Simulation summary

Crystal  Symmetry  System  Functional  Remark  Result  measured
α-GeS  Pnma, #62  -  PBEsol  -  cell volume per atom 19.6 A^3/atom  volume 20.48 Å³/atom (diffraction)
LiGeBr3  R3c, #161  -  r²SCAN+rVV10  -  electron band mass 0.98 m_0  -
In3AlSe5S  Pm, #6  -  r²SCAN+rVV10  -  formation energy per atom -0.76 eV/atom  -
Rb3Pb3BiO6  R3, #146  -  r2SCAN  -  density 5.78 g/cm³; ΔE vs. competing phases 75 meV atom⁻¹; crystal binding energy relative to isolated atoms 3.63 eV/atom  -
Cs2NaGaP2  Ibam, #72  gap: HSE06, wavelength: 589, thickness: 500  r²SCAN with independent particles and HSE06's gap, at 589 nm  -  index of refraction at λ = 589 nm (if hν is below the direct bandgap) 2.84; birefringence at 589 nm (if below the direct band gap) 0.271  -
YTe  P63/mmc, #194  -  linear response in PBEsol  -  electron-phonon mass enhancement parameter λ 0.41  -
Pt4SiBi2  P4/nmm  -  r²SCAN+rVV10  -  density 14.21 g/cm³; ΔE vs. competing phases 56 meV atom⁻¹; crystal binding energy relative to isolated atoms 5.33 eV/atom; electronic DOS g(EF) 0.35 per eV per atom  -
Rb3TlF6  Fm-3m  -  r2SCAN  -  cell volume per atom 21.6 A^3/atom  Rb3TlF6 (I4/mmm): volume 20.11 Å³/atom (diffraction)
ScZrCo4Si4  P4/mmm  -  r2SCAN  -  formation energy per atom -0.73 eV/atom  -
Li2O  Fm-3m  -  a calculation of effective masses (r²SCAN on HSE06's structure, without spin-orbit coupling)  -  average effective mass of holes 2.18 m_0; electron DOS mass 1.12 m_0; minimum directional electron effective mass 0.52 m_0; electron effective mass in the heaviest direction 0.52 m_0; interband spacing to the next-higher band at the electron band edge 5.00 eV; density of states effective mass of holes mdh 7.13 m_0  -
Sc2GaSe2F5  I-4m2, #119  -  r2SCAN  without LO-TO splitting  highest phonon wavenumber at q = 0 (without LO–TO splitting) 515 cm-1  -
Zr2MoAl  Fm-3m, #225  -  PET-OMAD, Reuss's bound at 300 K (on a structure that the potential relaxed and DFT didn't)  -  bulk modulus in the Reuss approximation at 300 K computed with a machine-learned force field 125 GPa  -
PtInAl  Cmce, #64  -  r2SCAN  -  formation energy per atom -0.73 eV/atom  -
NaMgCl3  R-3  -  r²SCAN+rVV10  -  cell volume per atom 22.3 A^3/atom  -
LaTeF  P63/mmc, #194  -  r²SCAN+rVV10  -  magnetic moment per atom 0.00 Bohr magnetons per atom  -
KCu4Te5  Immm, #71  element: K  a learned potential, harmonic, on a structure that the potential relaxed and DFT didn't  -  lowest zone-center optical phonon frequency (MLIP, imaginary shown as negative) 26 cm-1; highest zone-centre mode wavenumber from an ML force field neglecting LO/TO splitting 192 cm-1; MLIP-predicted frequency of the softest cell-doubling mode (negative for an unstable mode) -8 cm-1; wavenumber of the largest imaginary mode from a machine-learned force field (written as negative, 0 if absent) -8 cm-1; maximum phonon frequency (machine-learning potential) 194 cm-1  -